Computed values

trigonal PdNi2InSb (space group No. 156), (11-20)-oriented surface, 4.2 Å thick film by PET-OMat-S (machine-learned potential) => surface energy γ 0.9 J/m^2
tetragonal HfGe2BiO8 (space group No. 119), (100)-oriented surface, 3.4 Å thick film by HSEsol => calculated VBM–CBM gap 0.0 eV
hexagonal CrPt3 (space group No. 194) by MACE-MPA-0 (machine-learned potential) => K_0 226 GPa
Sr2Mn2O5 (space group Pbam) by SCAN+rVV10 (remark: not the ground state) => largest local magnetic moment (spin contribution) 3.595 Bohr magnetons [measured: ordered moment 3.44 μB (for Mn, 20 K, neutron powder diffraction)]
zircon-type BiVO4, ruthenium substitutional on bismuth (Ru_Bi), on 1 of 6 sublattice sites by AM05 => calculated largest spacing between adjacent energy levels near the Fermi level 0.839 eV, calculated ε(lowest unoccupied) − ε(highest occupied) 0.839 eV
cubic LiScAuAl (space group No. 216), (110)-oriented surface, 4.5 Å thick film by N12-SX => calculated VBM–CBM gap 0.2 eV
tetragonal Cr2Co (space group No. 139), neutral chromium vacancy (V_Cr), 27 atoms per supercell by MS-PBEl => D(E) averaged from about 0.4 eV below to about 0.4 eV above E_F 0.929 states/eV per atom
orthorhombic CrSbS3 (space group No. 62), phosphorus substitutional on sulfur (P_S) (next to 2 Cr and 1 Sb), on 1 of 24 sublattice sites by DFT-LDA => net spin magnetic moment per cell 23 Bohr magnetons, largest local magnetic moment (spin contribution) 3.199 Bohr magnetons
cubic SrPdAg4 (space group No. 216), lanthanum substitutional on strontium (La_Sr), on 1 of 4 sublattice sites by hybrid DFT (HSE06) => ΔE_sub -0.8 eV
tetragonal Ti2Nb2CN3 (space group No. 123), neutral nitrogen antisite on the carbon site (N_C), 32 atoms per supercell by DFT (PBEsol) => D(E) averaged from about 0.4 eV below to about 0.4 eV above E_F 0.436 states/eV per atom
orthorhombic TaNi3Pd3Al (space group No. 42) by PET-OMat-S (machine-learned potential) => Hill-averaged shear modulus G_H 80.12 GPa, Young's modulus E in the Hill approximation 210.3 GPa, highest zone-center phonon frequency of the computed cell 269.9 cm-1, formation energy referenced to the P4/mmm phases of TaPd6Al and TaNi6Al 50.16 meV per atom, Poisson's ratio (Voigt–Reuss–Hill average) 0.312, longitudinal wave velocity of the polycrystalline aggregate 5.226 km s⁻¹
TaNb9 (space group P4/mmm), (110) surface, 6.9 Å film by hybrid DFT (HSE06) => calculated VBM–CBM gap 0.0 eV
tetragonal B3N2P (space group No. 119), (100)-oriented surface, 8.3 Å thick film by hybrid DFT (HSE06) => calculated minimum vertical band gap 2.220 eV
tetragonal Ag2Cu7 (space group No. 139), (110)-oriented surface, 3.9 Å thick film by DFT (PBEsol) => electron work function 4.8 eV
hexagonal Ti6PtSn2 (space group No. 189), cadmium substitutional on tin (Cd_Sn), on 1 of 6 sublattice sites by hybrid DFT (HSE06) => D(E) averaged from about 0.4 eV below to about 0.4 eV above E_F 0.676 states/eV per atom
trigonal TlNiGaF6 (space group No. 149) by PET-OMat-S (machine-learned potential) => elastic constant C44 12.17 GPa, Poisson's ratio (Voigt–Reuss–Hill average) 0.328, longitudinal wave velocity of the polycrystalline aggregate 3.482 km s⁻¹, polycrystalline transverse sound velocity 1.760 km s⁻¹, Debye temperature Θ_D from the average sound velocity 229.8 K